Simulation summary

LiAs3O8 (space group P2_1/c, no. 14) by HSE06 → computed energy band gap 3.11 eV
ZnAl2SiN4 (space group Pnma, no. 62) by r²SCAN → net magnetic moment μ 0.00 Bohr magnetons per atom
Sr7RuBi2 (space group Cmc21) by r2SCAN+rVV10 (remark: the magnetic order is undecided) → highest magnetic moment on any atom 0.08 μ_B, magnetization 0.00 T, absolute value of the spin polarization at E_F 1 %
NaCu2VO4 (sodium copper vanadium oxide) (space group C2/c, no. 15), (10-1) face by r²SCAN → γ_surf 0.40 J/m^2
CaFe2AsN (space group Cmcm, no. 63) by r²SCAN → computed energy band gap 0.00 eV
Zn2Be5O7 (zinc beryllium oxide) (space group C2, no. 5) by r²SCAN → rigidity modulus 112 GPa, modulus of elasticity in tension 282 GPa
Sn3O2I2 (space group Pnma) by r2SCAN+rVV10 → net magnetic moment μ 0.00 Bohr magnetons per atom
RuOsB2 (ruthenium osmium boride) (space group P-6m2, no. 187) by r²SCAN → density ρ 12.75 g/cm³, energy relative to competing phases -1 meV per atom, cohesive energy of the solid 7.01 eV atom⁻¹, DOS at E_F 0.23 per eV per atom
Cu2AlSi4O11(OH) (space group P1, no. 1) by r2SCAN+U+rVV10 → bulk modulus B 56 GPa
InBO3 (space group P6_322, no. 182) by r²SCAN → volume 10.6 Å3/atom; vs observed: InBO3 (R-3c): volume 10.36 Å³/atom (296 K, diffraction)
Mg13InTe7Se7 (space group R3) by HSEsol → enthalpy of formation -1.11 eV atom⁻¹
UCo3B2 (uranium cobalt boride) (space group P6/mmm, no. 191) by r²SCAN → volume 10.6 Å3/atom; vs observed: volume 10.89 Å³/atom (diffraction)
BiRhSn6Ge16O48 (space group P1, no. 1) by r2SCANh → computed SOC-corrected band gap 1.34 eV, density ρ 5.19 g/cm³, energy relative to competing phases 100 meV per atom
brannerite-type ZnV2O6 by r²SCAN → density ρ 4.36 g/cm³, energy relative to competing phases 5 meV per atom, cohesive energy of the solid 5.43 eV atom⁻¹; vs observed: ZnV2O6 (C2): density 4350 kg/m³
Lu-Co-Ga compound LuCoGa (space group Pnma, no. 62), (211) face by r²SCAN → electron work function 3.92 eV
RuBr2 (ruthenium bromide) (space group P-3m1, no. 164) by HSE06 → computed direct gap E_g^dir 2.48 eV, computed SOC-corrected band gap 2.42 eV